| Crystal | Space group | Case | lab value | Theory | Remark | Result |
|---|---|---|---|---|---|---|
| MgSnN2 | I-42d | - | - | TASK | - | directional harmonic mean hole mass ⟨1/mh*⟩⁻¹ 0.531 m_e |
| Ta3NbMo2 | P4/mmm | - | - | SevenNet-0 (machine-learned potential) | - | heat of formation -0.22 eV per atom |
| rhombohedral InB3N3As | R3m, No. 160 | - | - | r2SCAN | without LO-TO splitting | ω_max(Γ) 1246 cm^-1 |
| tetragonal SiS2 | I-42d, No. 122 | - | - | PBEsol on HSE06 bands+SOC | - | μh,ab (300 K) 23.18 cm² V⁻¹ s⁻¹; hole mobility μh along [001] at 300 K 22.95 cm² V⁻¹ s⁻¹; μh along the stress axis at 300 K 22.95 cm² V⁻¹ s⁻¹; average hole mobility perpendicular to the stress at 300 K 23.18 cm² V⁻¹ s⁻¹ |
| tetragonal Na2CdSnS4 | I-4, No. 82 | +3.38% shear strain between [110] and [001] | - | HSE06 | - | theoretical band gap Eg 2.99 eV |
| hexagonal CaPdGe | P6_3/mmc, No. 194 | - | - | PBEsol | - | DOS within ~0.2 eV of EF 0.517 states/eV per atom; ħω_p (directional average) 5.438 eV; in-plane Drude plasma frequency 5.431 eV; intraband plasma energy for polarisation parallel to the c axis 5.450 eV; orientation-averaged ρλ product 11.80 10⁻¹⁶ Ω m²; ρλ perpendicular to the c-axis 11.93 10⁻¹⁶ Ω m² |
| tetragonal CaAl2Te4 | P4/nbm, No. 125 | - | - | LDA | - | directional harmonic mean hole mass ⟨1/mh*⟩⁻¹ 0.488 m_e |
| hexagonal Cd2MnS3 | P6_3mc, No. 186 | +3% biaxial strain in the (11-20) plane | - | r2SCAN+rVV10 | not the ground state | total magnetic moment per atom 0.83 μ_B/atom |
| Sn2SiGe2 | Imm2 | - | - | r2SCAN | - | heat of formation 0.09 eV per atom |
| tetragonal Ca2CuO4 | I4/mmm, No. 139 | - | - | HSE06 | without LO-TO splitting | ω_max(Γ) 654 cm^-1 |
| monoclinic BaSr3Sn2S8 | C2, No. 5 | - | - | r2SCAN | - | electron band mass 0.48 m_e |
| tetragonal MgAgAs | P4/nmm, No. 129 | on the lattice of MgAgSb | - | r2SCAN | - | average nearest-neighbor distance 2.786 Å; average As-site bond length (9 nearest neighbors) 2.979 Å |
| trigonal Ce2N2S | P-3m1, No. 164 | - | - | PET-OMat-S (machine-learned potential) | - | bulk modulus B0 110 GPa |
| tetragonal AgCu2AsSe4 | I-42m, No. 121 | on the lattice of AgCu2AsS4 | - | HSE06 | - | theoretical band gap Eg 0.87 eV |
| zircon-type LuVO4 | I4_1/amd, No. 141 | - | - | PBEsol | - | Γ-point frequency of the computational cell's topmost phonon branch 906.7 cm^-1 |
| CsRbPb2Cl6 | Pmn21 | - | - | PBEsol+D3 | - | theoretical direct gap Eg,dir 3.340 eV |
| cubic KTaO3 | - | +0.75% biaxial strain in the (110) plane | unstrained KTaO3 (Pm-3m): smallest direct gap 4.15 eV (295 K, spectroscopic ellipsometry) | HSE06 | - | theoretical direct gap Eg,dir 4.079 eV |
| tetragonal BeZn3Te4 | I-42m, No. 121 | -2% biaxial strain in the (001) plane | - | PBEsol | - | wavenumber of the lowest-lying optical phonon at the Brillouin zone centre (negative if imaginary) 57.77 cm^-1; mean electronic dielectric constant ε∞ 8.644; long-wavelength refractive index n∞ averaged over polarisation directions 2.940; extraordinary minus ordinary refractive index 0.031 |
| alpha-TiPd | - | - | TiPd (Pm-3m): volume 16.08 Å³/atom (diffraction) | PBEsol | - | V/N 15.1 Å³ per atom |
| NaCd2GaSe3S | Cm | - | - | MACE-MPA-0+D3(BJ) (machine-learned potential) | - | heat of formation -0.75 eV per atom |
| RbRhSe2 | R3m | - | - | r2SCAN | - | heat of formation -0.84 eV per atom |
| tetragonal Pd3Cu | I4/mmm, No. 139 | - | - | PET-MAD-S 1.6 (machine-learned potential) | - | heat of formation -0.07 eV per atom |
| cubic HfTi3Rh4As4 | P-43m, No. 215 | - | - | PBEsol | - | electron band mass 0.60 m_e |
| wurtzite AlAs | - | - | AlAs (zincblende, F-43m): band gap 2.15 eV (298 K) | HSE03 | - | theoretical band gap Eg 2.25 eV |
| monoclinic BiPTe2I2 | Pm, No. 6 | - | - | PET-OMat-S+D3(BJ) (machine-learned potential) | - | V/N 33.7 Å³ per atom |
| rhombohedral Ga3BP4 | R3m, No. 160 | +1% uniaxial strain along [0001] | - | GW (G0W0@HSE06) | - | theoretical direct gap Eg,dir 1.870 eV |
| triclinic AlPS3Se | P1, No. 1 | - | - | PET-OMat-S+D3(BJ) (machine-learned potential) | - | bulk modulus B0 27 GPa |
| cubic CoMg | Pm-3m, No. 221 | - | - | HISS | - | total magnetic moment per atom 0.94 μ_B/atom |
| trigonal ordered GaP0.5As0.5 | P3m1, No. 156 | - | - | HISS | - | wavenumber of the lowest-lying optical phonon at the Brillouin zone centre (negative if imaginary) 46.00 cm^-1 |
| rhombohedral MnHfO3 | R-3, No. 148 | - | - | r2SCAN | - | largest atomic spin magnetic moment 4.353 μB |
| orthorhombic ordered CaSe0.25Te0.75 | Cmmm, No. 65 | -1.5% uniaxial strain along [010] | - | r2SCAN | - | strain energy Es 2.094 meV per atom; uniaxial tensile stress (negative in compression) -1.491 GPa |
| orthorhombic KRb3Pd2H4 | Amm2, No. 38 | -2.4% uniaxial strain along [010], other dimensions held | - | optB86b-vdW | - | theoretical direct gap Eg,dir 1.147 eV |